Simulation summary

Q: What does HSE12s give for Sn2TeS6 (P-31m, #162)?
A: The calculated band gap is 1.4 eV.

Task: estimate the hybrid DFT (HSE06) result for the (010) face of beta-AgGaO2 (film 7.1 angstroms in thickness).
Answer: calculated band gap 2.1 eV
Experimentally, bulk AgGaO2 (Pna21) has a band gap of 2.19 eV (powder).

Task: estimate the DFT (PBEsol) result for the (100) face of MgAu8Ga2 intermetallic (C2/m, #12) (film 14.2 angstroms in thickness).
Answer: calculated band gap 0.0 eV

Task: estimate the hybrid DFT (HSE06) result for a (010) film of W2Ga2Al7 (about 12 Å thick (on the ordered crystal's own axes), with Cd for the outermost Ga).
Answer: calculated band gap 0.0 eV